DFT results

Compound  Symmetry  System  Functional  Remark  Result  experiment
rhombohedral NbKS$_3$  R3m, rhombohedral  -  PBE0@PBE  -  calculated band gap 2.10 eV  -
rhombohedral ordered Mg$_{0.5}$Zn$_{0.5}$O  R3m, rhombohedral  neutral O self-interstitial, 28-atom cell, from the pure elements  GGA-PBE  doubtful: it includes the strain energy of another functional's geometry  defect formation energy 1.78 eV  -
cubic ordered ZnSe$_{0.25}$S$_{0.75}$  P$\bar{4}$3m, cubic  neutral vacancy on the Se sublattice, 32-atom cell  r2SCAN meta-GGA  -  calculated widest gap near the Fermi level 2.437 eV; calculated gap between filled and empty levels 2.437 eV  -
Y2Sc2Si3  P-6m2  (11-20) surface, 4.7 Å film  GGA-PBEsol  -  surface energy 1.11 J/m²  -
(1 0 0)-oriented monoclinic NbTi$_2$N$_3$ surface  C2/m, monoclinic  6.5 Å film  GGA-PBEsol  -  calculated band gap 0.00 eV  -
tetragonal ThGeSe  I4/mmm, tetragonal  Bi-on-Ge substitution, 1 in 10  AM05  doubtful: it includes the strain energy of another functional's geometry  substitution energy 0.41 eV  -
tetragonal ZrCoP$_2$  P4/nmm, tetragonal  Hf-on-Zr substitution, 12.5% Hf  GGA-PBE  -  lattice constant a 3.599 Å; lattice constant c 8.875 Å; mean distance from the doped site to its 12 nearest neighbours 2.815 Å; change in volume per atom -0.264 %  -
(10$\bar{1}$0)-oriented hexagonal WAs surface  P6$_3$mc, hexagonal  10.5 Å film  r2SCAN+rVV10  doubtful: it includes the strain energy of another functional's geometry  surface energy -0.31 J/m²  -
Sb2SeSTe  No. 10  mercury-for-antimony substitution (Hg_Sb) (next to 2 S, 1 Se and 3 Te), 12.5% Hg  LAK  -  calculated widest gap near the Fermi level 0.740 eV; calculated gap between filled and empty levels 0.000 eV  -
Pb4SeS3  Pm-3m  -  DFT-LDA  -  volume 25.1 Å³ per atom  -
(0001)-oriented corundum-type gallium oxide surface  -  6.7 Å film  MACE-MPA-0+D3(BJ) (machine-learned potential)  -  surface energy 1.27 J/m²  -
rock-salt PbTe  Fm-3m  (001) surface, 12.9 Å film  GGA-PBEsol  -  ionization potential 4.59 eV  PbTe (Fm-3m): ionisation energy = 5 eV (photoemission threshold)
(0001)-oriented β-germanium nitride surface  P6$_3$/m, hexagonal  7.7 Å film  HSE06@PBE  -  calculated band gap 1.95 eV  -
triclinic Zn$_2$Hg$_5$Cd$_3$Te$_{10}$  P1, triclinic  -  PET-OMAD-S (machine-learned potential)  -  volume 33.1 Å³ per atom  -
ordered In<sub>0.8</sub>Al<sub>0.1</sub>Ga<sub>0.1</sub>P<sub>0.6</sub>As<sub>0.4</sub>  P1  -  GGA-PBE  doubtful: the gap is so narrow that the bands may be inverted  hole mass (harmonic mean over directions) 0.057 m_e  -
(11$\bar{2}$0)-oriented rhombohedral silicon carbide surface  R3m, rhombohedral  4.6 Å film  GGA-PBEsol  -  surface energy 2.79 J/m²  SiC (hexagonal, P63mc): mean surface energy = 3 J/m²
triclinic HgZn$_3$Cd$_8$S$_2$Se$_{10}$  P1, triclinic  -  PET-OMat-S+D3(BJ) (machine-learned potential)  -  transverse speed of sound in a polycrystal 1.716 km/s; elastic Debye temperature 192.7 K  -
(0 0 1)-oriented B11 AgZr surface  -  6.5 Å film  r2SCAN meta-GGA  -  work function 3.90 eV  -
(0 0 1)-oriented rock-salt thorium mononitride surface  Fm$\bar{3}$m, cubic  7.7 Å film  r2SCAN meta-GGA  -  calculated band gap 0.00 eV  -
GaAl2  Immm  (001) surface, 4.3 Å film  r2SCAN meta-GGA  doubtful: it includes the strain energy of another functional's geometry  surface energy 1.01 J/m²  -
YCu<sub>2</sub>Er  Fm-3m  -  GGA-PBEsol  -  lattice constant a 6.825 Å  -
(11$\bar{2}$0)-oriented rhombohedral AlGaSbAs surface  R3m, rhombohedral  8.3 Å film  WC  doubtful: it includes the strain energy of another functional's geometry  surface energy 0.61 J/m²  -
(1 1 1)-oriented cubic Sn$_2$Au surface  Fm$\bar{3}$m, cubic  11.6 Å film  DFT-LDA  -  density of states within about 0.2 eV of the Fermi level 0.417 states/eV per atom  -
Ruddlesden-Popper Ba2PbO4  I4/mmm  -  GGA-PBEsol  -  lattice constant a 4.315 Å; lattice constant c 13.20 Å; density 7.378 g/cm³; mean distance to the nearest neighbour 2.266 Å; shortest distance between two atoms 2.155 Å  a = 4.296, c = 13.229 Å (diffraction), density = 7.34 g/cm³ (tetragonal)
(11$\bar{2}$0)-oriented rhombohedral CdPbSSe surface  R3m, rhombohedral  6.1 Å film  GGA-PBEsol  -  ionization potential 5.19 eV  -
orthorhombic Sn$_5$MgO$_6$  Pmm2, orthorhombic  -  SevenNet-l3i5+D3(BJ) (machine-learned potential)  -  lowest optical phonon at the zone centre (negative if imaginary) 48.83 cm⁻¹  -
FeSi-type osmium monosilicide  -  -  r2SCAN meta-GGA  -  calculated smallest direct gap 0.653 eV  band gap = 0.34 eV (direct)
AlSb  P3m1  neutral Al vacancy, under +0.8% of biaxial strain in the (0001) plane, 36-atom cell, Al-rich  DFT-LDA  doubtful: it includes the strain energy of another functional's geometry  defect formation energy 2.94 eV  -
Ge3Si  R-3m  neutral Si vacancy, 32-atom cell, Ge-rich  GGA-PBE  doubtful  defect formation energy 1.96 eV  -
CuPt-ordered Ga2AsSb  R3m  Si substituting for As, 1 in 7  GGA-PBE  -  lattice constant a 4.209 Å; lattice constant c 20.87 Å; mean distance from the doped site to its 4 nearest neighbours 2.448 Å; change in volume per atom -0.676 %  -
orthorhombic CrVO4  Cmcm  -  r2SCAN meta-GGA  -  largest spin moment on one atom 2.817 μB  ordered moment = 2.1 μB (powder, for Cr, 4.2 K, low-resolution neutron diffraction)
monoclinic ordered Hf$_{0.8}$Zr$_{0.2}$S$_2$  C2/m, monoclinic  -  DFT-LDA  -  hole mass (harmonic mean over directions) 0.615 m_e  -